First-principles data

PET-OMat-S (machine-learned potential) gives intermetallic Sc₆FeRu₈Sn₃ (Cm) (close pair) a pair association energy (negative favors association) of -0.242 eV. DFT-LDA predicts that the (11-20) surface plane of Ti₄CrAlN₂ (titanium chromium aluminum nitride) (P-6m2) (4.4 Å film) has a work function Φ of 3.28 eV. PBEsol+DMFT predicts that Se substituting for Te (site 2 of 4) in W3VS4Te4 (P3m1) (1 in 16) has a largest screened d-shell local moment in the paramagnetic phase of 0.775 μ_B and a largest instantaneous d-electron local moment of 2.015 μ_B. As measured, Sr2SnO4 (Cmce) has an optical gap of 4.6 eV (roughly, at an unstated temperature, by optical absorption). MS-B86bl gives Sr₂SnO₄ (distrontium stannate) (P4₂/ncm) a calculated width of the largest electronic gap close to E_F of 3.449 eV and a calculated highest occupied to lowest unoccupied eigenvalue gap of 3.449 eV. HSE gives intermetallic SrZn₂(11-20) surface (P6₃/mmc) (8.7 Å film) a work function Φ of 3.19 eV. GGA-PBEsol gives Cu substituting for Zn in intermetallic TiNbZn₄ (F-43m) (1 in 16) (remark: doubtful: the cells may be in different spin or electronic states, so their differences needn't come from the stated change) a density of electronic states g(E) within roughly 0.4 eV on either side of the Fermi level of 0.934 states/eV per atom. GGA-PBEsol gives neutral H in an interstitial position in intermetallic BaPdSn (P2₁3) (24-atom cell) a density of electronic states g(E) within roughly 0.4 eV on either side of the Fermi level of 0.406 states/eV per atom. PBEsol+U+SOC gives a neutral W interstitial in CuInW2O8 (P2) (24-atom cell) (remark: doubtful: the moment doesn't fit the electron count, so bands are partly filled on this k-mesh) a total spin magnetic moment of the cell of 1.709 μ_B, a largest atomic spin magnetic moment of 1.016 μ_B and a largest absolute orbital contribution to an atom's magnetic moment of 0.206 μ_B. HSEsol gives the (010) surface of Lu2Pt (Pnma) (6.9 Å film) a work function Φ of 3.39 eV. DFT-LDA gives the (100) surface plane of CsTlCu₂Cl₄ (cesium thallium copper chloride) (I222) (7.4 Å film) an IP of 5.69 eV. r2SCAN+rVV10 gives N substituting for B in Cr2NiB2 (P4/mbm) (1 in 16) a density of electronic states g(E) within roughly 0.4 eV on either side of the Fermi level of 0.705 states/eV per atom. r²SCAN gives intermetallic TaW₆(10-10) surface (R-3) (6.8 Å film) a work function Φ of 4.56 eV. r2SCAN+D3(BJ)-ATM gives intermetallic Ti₃Ru₄Al(100) surface (I4/mmm) (4.3 Å film) an E_surf of 2.88 J/m². DFT-LDA gives the (001) surface plane of Fe₆AlSi₅ (iron aluminum silicide) (Immm) (11.7 Å film) a calculated band gap E_g of 0.00 eV. mBEEF gives Bi substituting for Hf (site 2 of 2) in Ba₄Hf₃S₁₀ (barium hafnium sulfide) (I4/mmm) (1 in 6) (remark: doubtful: it includes the strain energy of another functional's geometry) a substitution energy E_sub of 6.07 eV. MACE-MPA-0 (machine-learned potential) predicts that alpha-cerium dicarbide(110) surface (15.7 Å film) has an E_surf of 0.84 J/m². HSE predicts that Sn₂Ge₃Te₅(010) surface (Cm) (4.3 Å film) has a CBM depth below vacuum of 3.76 eV. r²SCAN gives F substituting for O (site 1 of 3) in Sr₂CoReO₆ (strontium cobalt rhenium oxide) (P2₁/c) (1 in 24) (remark: not the ground state; doubtful) an a of 5.603 Å, a unit-cell edge length b of 5.539 Å, a cell length c of 9.706 Å, a doped-site bond distance d_avg, averaged over the 2 nearest neighbours of 2.161 Å and a ΔV/V (per-atom volumes) of 0.767 %. HSE gives intermetallic La₃Pd₃PtGa₄ (Imm2) an E_f of -0.98 eV atom⁻¹. rVV10 gives a 2D sheet of TeSe₂ (C2/m) (3 layers) a CBM depth below vacuum of 4.56 eV. GGA-PBEsol gives a neutral Te monovacancy in Au₂AgAlTe₄ (gold silver aluminum telluride) (I-42m) (32-atom cell, from the pure elements) a ΔE_f of 1.22 eV. HSE12 gives MgCdSSe(010) surface (Pm) (10.4 Å film) a calculated direct gap E_g,dir of 3.406 eV. r²SCAN gives InGa₃Se₄ (indium gallium selenide) (Pm-3m) an average volume per atom of 21.8 A^3/atom. r2SCAN+D3(BJ)-ATM predicts that the (001) surface plane of BaIrGe (barium iridium germanide) (P2₁3) (6.7 Å film) has an E_surf of 0.95 J/m².